First-principles data

When AcScTeO₆ (P312, #149) is calculated with MACE-MPA-0 (machine-learned potential), the isotropic shear modulus μ (Hill approximation) is 52.13 GPa, the Young's modulus (Voigt–Reuss–Hill average) is 136.2 GPa, the stiffness matrix element C11 is 214.9 GPa, the stiffness matrix element C12 is 99.29 GPa, the stiffness matrix element C13 is 73.79 GPa and the stiffness matrix element C33 is 154.7 GPa. When HfTi₃CN₂ (P1, #1) is calculated with PET-OMAD-S (machine-learned potential), the isotropic shear modulus μ (Hill approximation) is 125.4 GPa, the Young's modulus (Voigt–Reuss–Hill average) is 310.7 GPa, the highest Gamma-point phonon wavenumber of the calculated cell is 712.8 1/cm, the mixing energy relative to Hf₄CN₂ and Ti₄CN₂ in the P1 structure is 21.46 meV per atom, the polycrystalline Poisson's ratio ν (Hill average) is 0.239 and the longitudinal sound speed in the polycrystalline material is 6.964 km s⁻¹. When TaNb₂VN₄ (P3m1, #156) is calculated with MACE-MPA-0 (machine-learned potential), the isotropic shear modulus μ (Hill approximation) is 129.8 GPa, the Young's modulus (Voigt–Reuss–Hill average) is 343.8 GPa, the stiffness matrix element C11 is 551.4 GPa, the stiffness matrix element C12 is 215.5 GPa, the stiffness matrix element C13 is 188.4 GPa and the stiffness matrix element C33 is 662.7 GPa. We ran MACE-MPA-0 (machine-learned potential) on TiNbCN (C2/m, #12) and found that its isotropic shear modulus μ (Hill approximation) is 157.5 GPa, its Young's modulus (Voigt–Reuss–Hill average) is 399.3 GPa, its polycrystalline Poisson's ratio ν (Hill average) is 0.268, its longitudinal sound speed in the polycrystalline material is 8.681 km s⁻¹, its shear sound speed (polycrystalline) is 4.887 km s⁻¹ and its Debye temperature (elastic) is 739.2 K. When TiNbCN (alloy, Fm-3m) is measured, the Young's modulus is 460 GPa (sound velocity) and the Poisson's ratio is 0.22 (sound velocity).